CdP$_{2}$ (cadmium diphosphide) in Pna2$_{1}$, ε_[010] = -1%, uniaxial by HSE → computed band gap 2.1 eV; vs lab value: unstrained CdP2 (P43212): band gap 2.02 eV (single crystal, 293 K)
CoNiSi$_{2}$ in P4mm, with the lattice vectors of PtNiSi$_{2}$ by PBEsol+SOC → magnetic moment 0.1 μB per atom
InNi$_{2}$Si$_{2}$ in I4/mmm, with the lattice vectors of MgNi$_{2}$Si$_{2}$ by SCAN → density of states within about 0.2 eV of the Fermi level 0.509 states/eV per atom
1T-hafnium diselenide in P$\bar{3}$m1, -1.2% biaxial strain parallel to (0001) by r2SCAN+D3(BJ) → energy relative to the unstrained cell 3.440 meV/atom, mean in-plane stress, positive in tension -1.855 GPa
Cu4SSeTe2 in P3m1, biaxially strained by +3% in the (10-10) plane, cell otherwise fixed by MACE-MPA-0 (machine-learned potential) (remark: without LO-TO splitting) → highest zone-center phonon 234 cm⁻¹
LiCuZn$_{2}$ in P6$_{3}$/mmc by HSE → computed band gap 0.0 eV
ordered Sn$_{0.25}$Si$_{0.75}$ in P$\bar{6}$m2, ε_[0001] = +1%, uniaxial by GGA-PBEsol → computed band gap 0.0 eV
Ag2Zn2AlInSe6 in P1 by rVV10 (remark: doubtful: it includes the strain energy of another functional's geometry) → formation energy -0.5 eV per atom
Sr4IrRu in P4/mmm by OFR2 (remark: doubtful: the cell and its end members may not have kept one structure) → energy of mixing from Sr2Ir and Sr2Ru in the Fm-3m structure -3.957 meV/atom
ZnZrRuRh in F-43m by GGA-PBEsol → volume 15 Å³ per atom
Sn$_{3}$SeTe$_{2}$ in P$\bar{3}$m1 by GGA-PBEsol → volume 29 Å³ per atom
Mg$_{2}$SiO$_{4}$ (magnesium orthosilicate) in P$\bar{3}$m1 by r2SCAN+D3(BJ) → mean electronic relative permittivity 2.713, long-wavelength refractive index (mean over directions) 1.647, birefringence (extraordinary less ordinary index) 0.025; vs lab value: Mg2SiO4 (forsterite, Pnma): size of the birefringence 0.035 (at 589 nm); Mg2SiO4 (orthorhombic, Pnma): refractive index 1.65 (at 589 nm)
CdHg$_{2}$ZnTeS$_{3}$ in Amm2, [010], [001] shear strain component = +6.75% by GAM → computed band gap 0.2 eV
Cr$_{3}$Si (trichromium silicide) in Fm$\bar{3}$m by optB88-vdW (remark: doubtful) → computed band gap 0.0 eV; vs lab value: Cr3Si (A15, Pm-3n): band gap 0 eV (metallic, no gap)
Hf$_{2}$TaSi$_{6}$ in C222 by r²SCAN → volume 15 Å³ per atom
Ge$_{3}$Se$_{2}$Te in P2$_{1}$/m by HSE12s → computed smallest direct gap 0.714 eV